Calculated properties

* MgO (Fm-3m), Mg vacancy: r2SCAN with HSE06 band edges (remark: further charges may be stable) transition level above valence band (-1/-2) 1.99 eV, transition level below conduction band (-1/-2) 4.55 eV
* wurtzite BAs (P63mc), (10-10) surface, ending in BAs over BAs: DFT (r2SCAN) surface energy 1.25 J/m2
* thortveitite-type calcium pyroarsenate (C2/m), (001) surface plane, top layer a half layer of Ca, then 2 O, from the bulk band edges: DFT (r2SCAN) ionization energy 7.83 eV
* trigonal manganese tin fluoride (MnSn2F6) (P-3m1): r2SCAN+U+rVV10 site moments (Mn) 4.28 μB
* NiAs-type barium monoxide (P63/mmc), C_O defect: DD-RSH-CAM transition level above valence band (-1/-2) 4.43 eV, transition level below conduction band (-1/-2) 0.51 eV
* triclinic C21H14BrClN2 (P-1), S_Cl defect: r2SCAN+rVV10 with HSE06 band edges (remark: Its formation energy is below zero at every Fermi level, so either the crystal takes up this defect in bulk, or a competing phase that would limit it isn't listed) transition level above valence band (0/-1) 2.19 eV, transition level below conduction band (0/-1) 1.83 eV
* delafossite CuRhO2 (R-3m), N on O's site: r2SCAN with HSE06 band edges (remark: further charges may be stable) unpaired electrons (charge 0) 1, unpaired electrons (charge -1) 0.00
* cubic intermetallic CeSn3 (Pm-3m), (110) surface plane, top layer a half layer of Sn, then CeSn: DFT (r2SCAN) work function 3.92 eV
* rhombohedral barium hexafluoroiridate(IV) (R-3): DFT (r2SCAN) volume 14.3 Å³/atom; vs observed: volume = 14.38 Å³/atom (293 K, diffraction)
* orthorhombic intermetallic ScRhGa2 (Cmcm), (010) surface plane, top layer Sc, then 2 Ga: DFT (r2SCAN) outer atoms move out from slab middle (Sc) -0.31 Å
* Y2Al (Pnma), (001) surface, ending in Y over Al: DFT (r2SCAN) tensile surface stress averaged over directions 0.6 N/m
* triclinic In3AsSe6 (P-1), Se_i defect: r2SCAN+rVV10 with HSE06 band edges zero phonon line (hole capture at charge +1) 0.74 eV, relaxation energy (hole capture at charge +1) 0.67 eV, mean phonon energy (hole capture at charge +1) 11 meV, lower bound on the Huang Rhys factor (hole capture at charge +1) 60.2, classical barrier to nonradiative capture (hole capture at charge +1) 0.00 eV